Simulation summary

Crystal & Space group & Case & Functional & Remark & Computed energy gap [eV] & expt. \\
\hline
NiRh2 & Pmmn, orthorhombic & - & hybrid DFT (HSE06) & - & 0.00 & - \\
MnS4Sn & P2/m, monoclinic & 2D sheet, 3 monolayers & DFT-LDA & - & 0.00 & - \\
(010)-oriented lithium metatantalate surface & Cmcm, orthorhombic & 11.3 Å thick film & SCAN & - & 0.00 & bulk LiTaO3 (R3c): band gap = 4.6 eV \\
Pd3Ta & Pmmn, orthorhombic & - & PBEsol+DMFT & - & 0.00 & - \\
Nb2Ta5 & - & (101) slab, ~10 Å slab cut parallel to {710} of the cubic parent structure, with Ti occupying the outermost Ta sites & hybrid DFT (HSE06) & - & 0.00 & - \\
GaRu2V & P4_2/mmc, tetragonal & - & HLE17 & - & 0.00 & - \\
ScCo & Pm-3m & (110) surface, 8.7 Å film & PBEsol+DMFT & - & 0.00 & bulk ScCo (CsCl type, Pm-3m): band gap = 0 eV (a metal, no gap) \\
(100)-oriented CsHO surface & Pnma, orthorhombic & 4.4 Å thick film & r2SCAN+rVV10 & - & 3.28 & - \\
(11-20)-oriented AuBa2Ca surface & R3m, rhombohedral & 8.9 Å thick film & hybrid DFT (HSE06) & - & 0.00 & - \\
Ir2PdGa3 & P4/mmm & (110) surface, 4.1 Å film & v2-sregTM & - & 0.00 & - \\
BiLaSe4Tl2 & P2/m, monoclinic & - & evGW0@r2SCAN & - & 1.11 & - \\
(10-10)-oriented Cu2GaRuSc4 surface & R-3m, rhombohedral & 3.9 Å thick film & DFT (PBEsol) & - & 0.00 & - \\
MgIrGe & P4/nmm & (100) surface, 8.2 Å film & hybrid DFT (HSE06) & - & 0.00 & - \\
zinc monoselenide & P4_2/mnm, tetragonal & - & DFT-LDA & - & 1.40 & ZnSe (zincblende, F-43m): band gap = 2.67 eV \\
AlAs3Ga2InSb & Cm, monoclinic & - & hybrid DFT (HSE06) & - & 0.83 & - \\
(100)-oriented iridium monoboride surface & P4/nmm, tetragonal & 4.3 Å thick film & hybrid DFT (HSE06) & - & 0.00 & - \\
BeCd3Se2Te2 & Cmm2, orthorhombic & - & r2SCAN-L & - & 1.19 & - \\
(11-20)-oriented N4NbTiZr2 surface & P-6m2, hexagonal & 7.6 Å thick film & BEEF-vdW & - & 0.00 & - \\
HfS3Se3Sn2 & R3, rhombohedral & - & HSE06+D3 & - & 1.17 & - \\
(101)-oriented rutile iridium(IV) oxide surface & - & 10.3 Å thick film & hybrid DFT (HSE06) & - & 0.00 & bulk IrO2 (rutile, P42/mnm): band gap = 0 eV (metallic, no gap) \\
(100)-oriented ordered Sr0.2Ca0.8S surface & C2/m, monoclinic & 5.8 Å thick film & hybrid DFT (HSE06) & - & 1.60 & - \\
Al4Cu2Fe & R-3m, rhombohedral & - & rMS-RPBEl & - & 0.00 & - \\
C6Hf5Ta & - & (010) slab, ~15 Å slab cut parallel to {110} of the cubic parent structure, with B occupying the outermost C sites & HISS & - & 0.00 & - \\
AlGaTi & I4_1/amd, tetragonal & - & hybrid DFT (HSE06) & - & 0.00 & - \\
PdNi2P & Cmcm & (010) surface, 8.3 Å film & DFT (r2SCAN) & - & 0.00 & - \\
(010)-oriented BiRhSr surface & P2_1/m, monoclinic & 11.3 Å thick film & optB88-vdW & - & 0.00 & - \\
KTlCdSnTe4 & I222 & - & DFT (PBEsol) & - & 0.88 & - \\
(110)-oriented Cs5F4H surface & I4/m, tetragonal & 13.4 Å thick film & r2SCAN+D3(BJ)-ATM+SOC & doubtful & 2.98 & - \\
(010)-oriented rubidium ozonide surface & P2_1/c, monoclinic & 8.5 Å thick film & DFT (PBEsol) & - & 0.00 & - \\
(100)-oriented Ga3Ti2 surface & P4/m, tetragonal & 15.5 Å thick film & hybrid DFT (HSE06) & - & 0.00 & - \\
BiSiTe3 & R-3, rhombohedral & 2D sheet, 1L nanosheet & sX-LDA & - & 1.68 & bulk BiSiTe3 (R-3): band gap = 0.25 eV (infrared absorption edge) \\
Ag9Cu & Pmmm, orthorhombic & - & DFT-LDA & - & 0.00 & - \\